Computed values

At the GW (G0W0@PBE) level, CuPt-ordered Ga2PAs shows a theoretical band gap Eg of 1.53 eV. Measurements on Ga2PAs (alloy, F-43m) find a band gap of 2.0 eV (300 K).

According to r2SCAN meta-GGA, MnSiN2 (space group Pna21) ((001) biaxial strain, ε = +3.6%) has a theoretical direct band gap of 2.579 eV.

At the GGA-PBEsol level, a two-dimensional structure of PtSe2 (at the lattice parameters of PtS2) shows a CBM depth below vacuum of 4.30 eV.

At the GGA-PBEsol level, NiPd3Ge4 (space group Pm) (at 10 gigapascals) shows a lattice parameter along the a axis of 5.528 angstrom, a b lattice parameter of 3.470 angstrom, a c-axis length of 5.974 angstrom, a mass density of 9.688 g/cm3, a mean NN distance of 2.402 angstrom and a shortest center-to-vertex distance in the Ge coordination polyhedron of 2.374 angstrom.

According to DFT-LDA, CaMn2SbBi (space group P3m1) (+0.8% axial strain in the [11-20] direction) has a maximum local spin moment of 3.280 μB.

At the r2SCAN meta-GGA level, BaSrF2Cl2 (space group Imma) (+1.5% uniaxial strain along [001]) shows a directionally averaged hole effective mass (harmonic mean) of 1.785 m₀, an E_strain of 0.508 meV/atom and an applied uniaxial stress (σ > 0 for tension) of 0.602 GPa.

According to PBE+D3(BJ), WMoS4 (space group P-6m2) has a volume of 17.3 A^3/atom.

At the DFT-LDA level, BiGa2Se4 (space group P4/nnc) shows a directionally averaged hole effective mass (harmonic mean) of 0.624 m₀.

According to GGA-PBE, AlIn2P2As (space group P3m1) (at the lattice parameters of Ga2AlP2As) has an electron effective mass m* of 0.35 m₀.

According to GGA-PBE, Ag3Mn (space group Pmm2) (remark: doubtful) has an avg. Fermi velocity vF of 5.395 10⁵ m/s.

At the DFT-LDA level, BN (space group P-6m2) (-0.8% biaxial strain in the (0001) plane) shows a lowest q = 0 optical phonon frequency ν_opt (minus sign if imaginary) of 43.38 1/cm.

According to GGA-PBEsol, Al2InP3 (space group P3m1) ((0001) biaxial strain, ε = -2.4%) has a lattice parameter along the a axis of 3.866 angstrom, a c-axis length of 9.857 angstrom, a mass density of 3.406 g/cm3, a mean NN distance of 2.376 angstrom, a shortest center-to-vertex distance in the Al coordination polyhedron of 2.346 angstrom and a distance from aluminum to the furthest atom in its first coordination sphere of 2.368 angstrom.